{"compound": "potassium trihydrogen selenite", "space_group": "No. 60", "method": "r²SCANh", "volume [Å³ per atom]": 13.2}
{"compound": "Cs2MgSn3Se8", "space_group": "No. 19", "method": "HSE06", "remark": "it relaxed far from the starting structure", "volume [Å³ per atom]": 37.0, "measured": "volume 33.29 Å³/atom (293 K, diffraction)"}
{"compound": "gold", "space_group": "No. 225", "method": "r²SCANh", "volume [Å³ per atom]": 17.5, "measured": "volume 16.88 Å³/atom (293 K, diffraction)"}
{"compound": "Heusler Mn2VAl", "space_group": "No. 225", "method": "PBE", "volume [Å³ per atom]": 12.3}